Compound, Symmetry, Case, Functional, Remark, Volume [Å³ per atom], observed
tetragonal CuTaAl₆, P4/mmm, -, MS-PBEl, -, 15.5, -
rhombohedral TaMo₆, R-3m, +2% biaxial strain in the (0001) plane, optB88-vdW, -, 16.4, -
NaBrF2, P63/mmc, -1% uniaxial strain along [0001], PET-MAD-S 1.6 (machine-learned potential), -, 18.1, -
cubic GaSb, -, at 1 GPa, r2SCAN+D4, -, 28.0, -
cubic K₂Te, Fm-3m, +3% uniaxial strain along [001], PET-MAD-S 1.6 (machine-learned potential), -, 45.8, unstrained K2Te (Fm-3m): volume 46.50 Å³/atom (diffraction)
monoclinic In₃GaAlAs₅, Cm, -, PBE0, -, 26.0, -
hexagonal LaRh₂Zn₃, P6/mmm, -, SOGGA, -, 16.9, -
tetragonal ordered Sn₀.₃Si₀.₇, I-4m2, +3% uniaxial strain along [110], GFN1-xTB (tight binding), -, 25.2, -
rhombohedral ordered Mg₀.₅Hg₀.₅S, R-3m, at 6 GPa, vdW-DF-C09, -, 21.3, -
Pt2ZrTiS4Se4, C2/m, -, rVV10, -, 21.7, -
Fe2RuCo3Ga6, C2/m, -, r2SCAN, doubtful, 12.4, -
orthorhombic ordered Hg₀.₅Zn₀.₅S, Pna2₁, -, r2SCAN+rVV10, -, 22.2, -
SiC, Pnnm, -, PBEsol, -, 10.8, SiC (R3m): volume 10.33 Å³/atom (diffraction)
orthorhombic ZnNi₂V₂O₈, Cmce, -, HSE06, -, 10.9, -
CdAl2SiN4, I-42m, at 10 GPa, PET-MAD-S 1.6 (machine-learned potential), -, 10.6, -
BaScZn4, Pmmm, -, PET-OMat-S (machine-learned potential), -, 22.3, -